Calculated properties

Calculations on ZnGaPS in R3m with QSGW yield a theoretical band gap of 3.44 eV.

With DFT-r2SCAN, we obtain for Co2 Si3 Tm3 in #63 a modulus of rigidity of 80 GPa and a Young modulus of 195 GPa.

With DFT-HSE06, we obtain for F6 Mg1 Pt1 in #148 a theoretical smallest valence-to-conduction band separation at the same k-point of 4.73 eV.

Calculations on the (102) Cu4 Se3 Tl1 surface in #123 with DFT-r2SCAN yield a surface formation energy of 0.25 J/m^2.

Calculations on N1 Nb3 Zn1 in #63 with DFT-r2SCAN yield a ρ of 8.24 g/cm3, an energy above the convex hull of competing phases of 60 meV atom⁻¹, an energy of cohesion of 5.78 eV/atom and a N(E_F) of 0.44 per eV per atom.

Calculations on Be1 Fe4 O32 P8 Zn7 in #1 with r2SCAN+U yield a ρ of 3.90 g/cm3 and an energy above the convex hull of competing phases of 13 meV atom⁻¹.

Calculations on Na2 O7 Ti3 in #11 with r2SCAN+rVV10 yield a heat of formation of -3.06 eV/atom. In experiments on it, the formation enthalpy is -3489.5 kJ/mol (298 K).

With DFT-r2SCAN, we obtain for fergusonite LaNbO4 a heat of formation of -3.44 eV/atom.

With r2SCAN+U, we obtain for B15 Co8 In1 O32 in #1 a theoretical band gap of 3.03 eV.

Calculations on Ga1 La1 Ni3 Pd1 in #10 with DFT-r2SCAN yield a heat of formation of -0.53 eV/atom.

With DFT-HSE06, we obtain for OsSbTe in P21/c a hole Fermi surface complexity factor (HSE06) of 2.0, a smallest principal hole effective mass (HSE06) of 0.87 m_e, a largest eigenvalue of the HSE06 hole effective mass tensor of 1.60 m_e, a HSE06 minimum direct VB1–VB2 splitting near the VBM of 0.10 eV, an assured N_v*K* for holes (HSE06) of 1.5 and an assured m*_DOS,h (HSE06) of 1.45 m_e.

Calculations on the (0001) surface of D019 Co3Pt in P63/mmc with DFT-r2SCAN (remark: on (0001), C next to Co and Pt, O to Co) yield a DFT-r2SCAN reaction barrier for CO2 dissociation starting from the free molecule and clean surface of 0.304 eV.

With r2SCAN, at 300 K with vibrations, we obtain for orthorhombic Cu2GeSe3 in Imm2 a phonon-corrected volume V at room temperature from the r2SCAN meta-GGA of 21.82 A^3/atom. Experiment gives Cu2GeSe3 (Cc) a volume of 21.48 Å³/atom (293 K, diffraction).

Calculations on HgBiAs in P3m1 with DFT-r2SCAN yield a net magnetic moment μ of 0.00 μB/atom.

Calculations on O4 Ra1 Sn3 in #190 with DFT-r2SCAN yield a heat of formation of -1.82 eV/atom.

With DFT-r2SCAN, we obtain for Co4 O13 Sr6 in #65 a ρ of 5.35 g/cm3, an energy above the convex hull of competing phases of 54 meV atom⁻¹ and an energy of cohesion of 5.11 eV/atom.

With PBE0, we obtain for F6 Mg1 Pd1 in #148 a net magnetic moment μ of 0.00 μB/atom.

Calculations on the (211) Mg16 S15 Te1 surface in #217 with DFT-r2SCAN yield a surface formation energy of 0.86 J/m^2.

With DFT-r2SCAN, we obtain for interstitial C in α-Ta5Si3 in I4/mcm a binding energy of a single interstitial C atom of -1.68 eV, a volume occupied by a single inserted C atom of 8.7 Å3 and a change in total magnetization of the cell upon insertion of one C atom of 0.00 Bohr magnetons.

Calculations on the neutral point defect V_Mn in Al4 Mn1 in #87 with DFT-r2SCAN yield a total magnetic moment change ΔM upon vacancy formation of 3.25 Bohr magnetons.

With DFT-r2SCAN, we obtain for Chevrel phase ErMo6S8 an average volume per atom of 18.1 A^3/atom.

With DFT-r2SCAN, we obtain for the neutral point defect V_O in Ba3 Nb2 O9 Zn1 in #164 (O-rich conditions) an E_f of 5.89 eV.

With r2SCAN+rVV10, we obtain for Al31 Bi16 Ni1 Sb16 in #5 a theoretical band gap of 0.12 eV.

With PBE0, we obtain for N10 Si7 Sr1 in #7 a heat of formation of -1.21 eV/atom.